Calculated properties

Co2RuMo (No. 123) by SevenNet-l3i5 (machine-learned potential) → lowest Γ-point phonon frequency excluding acoustic modes (imaginary reported as negative) -60.37 1/cm
B1 lanthanum monophosphide by MACE-MPA-0 (machine-learned potential) → cell volume per atom 27.8 Å³/atom; vs experiment: volume = 27.18 Å³/atom (diffraction)
AuPd2CuSn2 (P-3m1) by DFT-PBEsol → mass per unit volume 11.72 g/cm3, mean nearest-neighbour distance 2.698 Å, a 4.591 Å, lattice constant c 5.514 Å, average Cu-site bond length (6 nearest neighbors) 2.862 Å
ZnCd2S2Se (No. 119) by WC (remark: doubtful: it includes the strain energy of another functional's geometry) → formation enthalpy -0.63 eV/atom
periclase (magnesium monoxide), strained +2.25% in shear between [001] and [110] by CHGNet 0.3.0 (machine-learned potential) → energy relative to the unstrained structure 1.328 meV atom⁻¹, shear stress 1.953 GPa
Rh2AgRu (No. 156) by vdW-DF2 → formation enthalpy 0.17 eV/atom
delafossite silver indium oxide (No. 166), at 8 GPa by DFT-PBE → cell volume per atom 14.6 Å³/atom; vs experiment: AgInO2 (R-3m) at ambient pressure: volume = 14.63 Å³/atom (diffraction)
ordered Ba0.25Sr0.75Cl2 (No. 221) by DFT-PBEsol → polycrystalline longitudinal sound velocity 4.098 km/s, aggregate shear-wave velocity VS 2.062 km/s, θD from elastic constants 225.3 K
GaBP2 (P3m1) by PET-OMat-S (machine-learned potential) → elastic constant C44 68.47 GPa, Hill-averaged Poisson ratio 0.208, calculated Vickers hardness (empirical relation) 11.16 GPa, polycrystalline longitudinal sound velocity 7.370 km/s, aggregate shear-wave velocity VS 4.474 km/s, θD from elastic constants 583.9 K
cubic zinc monosulfide by PBEsol+D3(BJ) → electron effective mass m* 0.16 m_e; vs experiment: electron mass = 0.3 m_e (zincblende, 298 K)
Mg3ZnSe4 (Cm) by DFT-PBE → electron effective mass m* 0.17 m_e
LaH3 (Fm-3m) by DFT-PBE → calculated bandgap 0.00 eV; vs experiment: optical gap = 1.87 eV
zinc-blende hafnium(IV) carbide by HSEsol (remark: doubtful: the step to a band edge, which was taken from another method's bands, may not hold here) → calculated bandgap 0.90 eV
Bi2LaO4Cl (No. 123) by HSE06@PBE → calculated bandgap 2.17 eV; vs experiment: Bi2LaO4Cl (P21/c): band gap = 2.79 eV (powder, optical absorption edge)
RhCu (No. 164), constrained to the RuRh lattice by DFT (r2SCAN) (remark: without LO-TO splitting) → highest phonon wavenumber at q = 0 (without LO–TO splitting) 220 1/cm
sphalerite-type cadmium(II) telluride by DFT (LDA) → calculated minimum direct band gap 0.681 eV; vs experiment: band gap = 1.5 eV (zinc blende)
Mg3TiB8 (P6/mmm) by PET-OMAD-S (machine-learned potential) → Hill shear modulus 150.4 GPa, modulus of elasticity (Hill average) 350.5 GPa, elastic constant C11 468.4 GPa, elastic constant C12 72.26 GPa, elastic constant C13 48.61 GPa, elastic constant C33 321.8 GPa
ordered Sn0.25Si0.75 (No. 160), constrained to the GeSi3 lattice by DFT (r2SCAN) → mean nearest-neighbour distance 2.320 Å, average Sn-site bond length (4 nearest neighbors) 2.450 Å
Al3PAs2 (No. 156) by DFT-PBEsol → lowest Γ-point phonon frequency excluding acoustic modes (imaginary reported as negative) 65.07 1/cm, average κL at room temperature 47.39 W/m-K, basal-plane (⊥ c) lattice thermal conductivity at room temperature 52.44 W/m-K, lattice thermal conductivity in the c direction at room temperature 37.29 W/m-K, mean phonon thermal conductivity κph at room temperature, excluding phonon-isotope scattering 47.39 W/m-K, direction-averaged optical dielectric constant 9.107
NaTl-type CdLi (No. 227) by DFT-PBEsol → electron mean free path λ (300 K) 13.30 nm
Ta2ScYO8 (No. 3) by DFT-PBEsol → mean Y–neighbor distance (8 nearest neighbors) 2.429 Å, mean Sc–neighbor distance (8 nearest neighbors) 2.373 Å
D022 vanadium trialuminide (No. 139) by DFT-PBEsol → density of electronic states g(E) within roughly 0.4 eV on either side of the Fermi level 0.283 states/eV per atom, Hill shear modulus 104.8 GPa, modulus of elasticity (Hill average) 246.8 GPa, elastic constant C11 236.1 GPa, elastic constant C12 101.1 GPa, elastic constant C13 49.53 GPa
yttrium hexaboride (No. 221) by DFT (LDA) → formation enthalpy -0.41 eV/atom
anti-rutile dititanium nitride, (001) biaxial strain, ε = +2.4% by GFN1-xTB (tight binding) → energy relative to the unstrained structure 12.16 meV atom⁻¹, direction-averaged in-plane stress σip (positive for tension) 6.084 GPa
C11b Ni2Ta by DFT (r2SCAN) → density of electronic states g(E) within roughly 0.2 eV on either side of the Fermi level 0.392 states/eV per atom, avg. Fermi velocity vF 4.523 10⁵ m/s, directionally averaged bare plasma frequency 4.301 eV, in-plane Drude plasma frequency 4.493 eV, bare c-axis plasma frequency ωp,c 3.886 eV, direction-averaged resistivity scaling figure of merit (ρ0λ) 13.32 10⁻¹⁶ Ω m²
SnAg3 (No. 221) by DFT-PBEsol → formation enthalpy -0.03 eV/atom; vs experiment: SnAg3 (Pmmn): formation enthalpy = -18.8 kJ/mol (extrapolated from measurements at 327 to 427 K, at 298 K, by electromotive force measurements)
fcc aluminium by MEAM (force field) → Hill shear modulus 29.37 GPa, modulus of elasticity (Hill average) 78.46 GPa, elastic constant C11 114.6 GPa, elastic constant C12 62.05 GPa, elastic constant C44 31.65 GPa, Hill-averaged Poisson ratio 0.336; vs experiment: shear modulus = 26.2 GPa (fcc, 99.996 mass% purity), Young's modulus = 69 GPa (bulk), C11 = 107 GPa (cubic, single crystal, 298 K), C12 = 63 GPa (fcc), C44 = 28.3 GPa (at room temperature, on a single crystal), Poisson's ratio = 0.34 (face-centered cubic)
Al2W3Ta3 (No. 155) by PET-OMAD-S (machine-learned potential) → Hill shear modulus 92.13 GPa, modulus of elasticity (Hill average) 240.4 GPa, elastic constant C11 322.5 GPa, elastic constant C12 139.9 GPa, elastic constant C13 154.4 GPa, elastic constant C33 305.1 GPa
ordered Ga0.5Al0.5Sb (No. 122) by DFT (LDA) → harmonic mean of the directional hole effective masses 0.087 m_e
hexagonal indium mononitride by HSE06+D3(BJ) → calculated minimum direct band gap 0.755 eV; vs experiment: band gap = 0.7 eV (photoluminescence)
GaRuLa (No. 129) by DFT-PBEsol → product of resistivity and electron mean free path in the ab plane 28.62 10⁻¹⁶ Ω m², c-axis resistivity–mean free path product 25.98 10⁻¹⁶ Ω m², Hill-averaged Poisson ratio 0.349
SnBa (No. 63) by DFT (r2SCAN) → cell volume per atom 40.0 Å³/atom; vs experiment: volume = 38.53 Å³/atom (diffraction)